B1 CdO: calculated and measured properties

### Static dielectric constant
| source | value | notes |
|---|---|---|
| B3LYP | 21.2 | calculated |
| HSEsol | 17.1 | calculated |
| PBE0 | 18.4 | calculated |
| r2SCAN+D4 | 16.9 | calculated |
| r2SCAN+D3 | 16.6 | calculated |
| r2SCAN0 | 15.9 | calculated |
| r2SCANh | 16.7 | calculated |
| HSE06+D3 | 16.4 | calculated |
| hybrid DFT (HSE06) | 18.6 | calculated |
| measured | 21.9 | 300 K, infrared reflectivity |
| measured | 22 | - |

### Bulk modulus
| source | value | notes |
|---|---|---|
| MACE-MPA-0 (machine-learned potential) | 122.9 GPa | calculated |
| hybrid DFT (HSE06) | 145 GPa | calculated |
| DFT (r2SCAN) | 149 GPa | calculated |
| vdW-DF2 | 111.9 GPa | calculated |
| SevenNet-l3i5 (machine-learned potential) | 127.3 GPa | calculated |
| DFT (LDA) | 164.6 GPa | calculated |
| r2SCAN+D3(BJ) | 154.4 GPa | calculated |
| PBE+D3 | 123.8 GPa | calculated |
| vdW-DF-cx | 144.2 GPa | calculated |
| PET-MAD-S 1.6 (machine-learned potential) | 147.7 GPa | calculated |
| DFT-PBE | 126.8 GPa | calculated |
| DFT-PBEsol | 146.2 GPa | calculated |
| PBE+D3(BJ) | 135.9 GPa | calculated |
| rSCAN | 149.9 GPa | calculated |
| measured | 150 GPa | powder, high-pressure X-ray diffraction |

### Direct gap
| source | value | notes |
|---|---|---|
| MVS | 1.64 eV | calculated |
| HISS | 3.40 eV | calculated |
| PBE0 | 2.92 eV | calculated |
| HSE12 | 2.70 eV | calculated |
| r2SCANh | 2.22 eV | calculated |
| LAK | 1.37 eV | calculated |
| DFT (r2SCAN) | 1.46 eV | calculated |
| GW (G₀W₀@HSE06) | 2.53 eV | calculated |
| r2SCAN0 | 2.98 eV | calculated |
| HSE12s | 2.50 eV | calculated |
| HSE03 | 1.94 eV | calculated |
| r2SCAN+rVV10 | 1.49 eV | calculated |
| HSE06+D3 | 2.47 eV | calculated |
| hybrid DFT (HSE06) | 2.27 eV | calculated |
| measured | 2.27 eV | smallest direct gap, cubic |

### Electron mass
| source | value | notes |
|---|---|---|
| HSE06 + SOC | 0.17 m_e | calculated |
| measured | 0.14 m_e | - |
| measured | 0.2 m_e | 300 K |
| measured | 0.3 m_e | - |

### Formation energy
| source | value | notes |
|---|---|---|
| DFT-PBEsol | -1.07 eV/atom | calculated |
| HSE06+D3 | -1.092 eV/atom | calculated |
| revPBE+D3 | -1.026 eV/atom | calculated |
| AM05 | -1.116 eV/atom | calculated |
| DFT (LDA) | -1.249 eV/atom | calculated |
| hybrid DFT (HSE06) | -1.034 eV/atom | calculated |
| DFT-PBE | -1.015 eV/atom | calculated |
| SevenNet-0 (machine-learned potential) | -1.045 eV/atom | calculated |
| DFT (r2SCAN) | -1.257 eV/atom | calculated |
| vdW-DF-cx | -1.132 eV/atom | calculated |
| optB88-vdW | -1.347 eV/atom | calculated |
| PBE0 | -1.051 eV/atom | calculated |
| BEEF-vdW | -1.066 eV/atom | calculated |
| PET-OMat (a learned potential that was trained on PBE), at its own relaxed structure and not DFT's | -1.013 eV/atom | calculated |
| measured | -258.2 kJ/mol, or -1.338 eV/atom | formation enthalpy, monteponite |
| measured | -61.7 kcal/mol, or -1.34 eV/atom | formation enthalpy, monteponite, 298 K |
| measured | -61 kcal/mol, or -1.32 eV/atom | formation enthalpy, NaCl structure |
| measured | -258.35 kJ/mol, or -1.3388 eV/atom | formation enthalpy, single crystal, 298 K |